First-principles data

Ti3Co4Ag in P3m1 by PET-OMat-S (machine-learned potential) => lowest optical phonon frequency at Γ (imaginary shown as negative) -38.55 1/cm
Fe2AgIn3 in P4/mmm, No. 123 by LDA => net spin moment 0.65 μB/atom
LiAlO2 in Cm by GGA-PBEsol => average volume per atom 11.5 A^3/atom; vs measured: LiAlO2 (P41212): volume 10.52 Å³/atom (diffraction)
Hf2PtS2Se4 in Cm, -2% uniaxial strain along [001] by rev-vdW-DF2 => energy difference ΔE with respect to the unstrained lattice 0.659 meV per atom, applied uniaxial stress (σ > 0 for tension) -0.416 GPa
Sn3Ge2Si7 in P3m1, No. 156, under biaxial strain of +2% in the (11-20) plane by HISS+SOC => calculated energy band gap 0.70 eV
Na2O in R-3m, No. 166 by RPA@r2SCAN => heat of formation -1.35 eV/atom; vs measured: Na2O (Fm-3m): formation enthalpy -99 kcal/mol, or -1.43 eV/atom (298 K)
Hf5Sb4 in I4/m, No. 87 by PET-OMAD-S (machine-learned potential) => modulus of rigidity (Hill average) 28.79 GPa, Hill-averaged Young's modulus 73.68 GPa, c11 80.53 GPa, c12 48.71 GPa, c13 41.52 GPa, c33 78.05 GPa
HfCo2NiSi5 in P3m1 by MS2 => density of states N(E) averaged over approximately EF ± 0.2 eV 0.370 states/eV per atom
Ag2GeSSe2 in Cmc2_1, No. 36 by GGA-PBEsol => average volume per atom 23.7 A^3/atom
M'-LuTaO4 in P2/c, +2% biaxial strain in the (100) plane, other dimensions held by r²SCAN => CBM effective mass 2.13 m₀
C13H16Ru in P212121 by rVV10 => CBM effective mass 3.38 m₀
Sc3Ag2In in P4/mmm, No. 123, constrained to the Sc3Zn2In lattice by PET-OMat-S (machine-learned potential) => c44 58.20 GPa, isotropic Poisson ratio (VRH) 0.345, longitudinal wave velocity of the polycrystalline aggregate 4.611 km s⁻¹, shear sound speed (polycrystalline) 2.241 km s⁻¹, Debye characteristic temperature from elastic data 275.8 K
Ti3Fe2Pd in P4/mmm by SG4 => c33 296.6 GPa, c44 67.63 GPa, isotropic Poisson ratio (VRH) 0.323, longitudinal wave velocity of the polycrystalline aggregate 6.268 km s⁻¹, shear sound speed (polycrystalline) 3.208 km s⁻¹, Debye characteristic temperature from elastic data 450.9 K
NiTiO3 in R32 by GGA-PBEsol (remark: not the ground state) => average volume per atom 9.8 A^3/atom; vs measured: NiTiO3 (R-3): volume 10.08 Å³/atom (diffraction)
LaFe2Pb in P63/mmc by LDA (remark: doubtful: the result may have an error that comes from the set-up or the analysis) => MAE per atom (> 0 for easy axis) -0.042 meV per atom, E_MCA/V (easy axis positive) -0.328 MJ/m³
PtAu8 in I4/mmm, No. 139 by PET-OMAD-S (machine-learned potential) => heat of formation 0.01 eV/atom
SrCrO2 in P4/mmm by HSE => calculated energy band gap 2.03 eV
Sn2Ge3Se2Te3 in Imm2, No. 44, +1.5% [001] uniaxial strain by GGA-PBEsol => average volume per atom 26.7 A^3/atom
MnFe3Ga4 in R3 by GGA-PBEsol => heat of formation -0.11 eV/atom
Ti4C3O in R-3m, No. 166 by r²SCAN => calculated energy band gap 0.00 eV
VIr in P4/mmm, No. 123, constrained to the VCu lattice by HSE => calculated energy band gap 0.00 eV
ordered Cd0.4Hg0.6Te in I-4m2, No. 119 by SCAN+rVV10 (remark: doubtful: it includes the strain energy of another functional's geometry) => heat of formation -0.25 eV/atom
MgMoF6 in P-31c, No. 163, under biaxial strain of +1.6% in the (0001) plane by mBEEF => net spin moment 0.25 μB/atom
NiIr2Si2 in P-3m1, No. 164, constrained to the RuIr2Si2 lattice by LDA (VWN) => calculated energy band gap 0.00 eV